First-principles data

CdPdInBa (space group R3m, No. 160) / GAM / atomic volume: 31 Å³ per atom
ZrVGe (space group P4/nmm) / DFT (PBEsol) / atomic volume: 16 Å³ per atom
YNbGe (space group P4/nmm) / DFT (r2SCAN) / atomic volume: 21 Å³ per atom
CdNaCsSe2 (space group I-4m2, No. 119) / DFT (PBEsol) / atomic volume: 30 Å³ per atom
FeRhCoSi (space group F-43m), -1% uniaxial strain along [001] / hybrid DFT (HSE06) / atomic volume: 12 Å³ per atom
SnTi2O6 (space group P-31m, No. 162) / DFT (r2SCAN) / atomic volume: 11 Å³ per atom
Co2NiGe2 (space group P3m1, No. 156) / hybrid DFT (HSE06) / atomic volume: 12 Å³ per atom
wurtzite MgS (space group P63mc, No. 186) / DFT (r2SCAN) / atomic volume: 23 Å³ per atom; vs experimental value: MgS (Fm-3m): volume 17.61 Å³/atom (diffraction)
GaNbSc (space group P4/nmm, No. 129) / OFR2 / atomic volume: 19 Å³ per atom
NiZr3O (space group Cmcm, No. 63), (010) in-plane biaxial strain of -0.75% / PET-OMAD-S (machine-learned potential) / atomic volume: 15 Å³ per atom
Cd4SSe3 (space group Pm, No. 6), (001) in-plane biaxial strain of +0.8% / hybrid DFT (HSE06) / atomic volume: 28 Å³ per atom
SrSnO2 (space group Pmmn) / DFT (PBEsol) / atomic volume: 20 Å³ per atom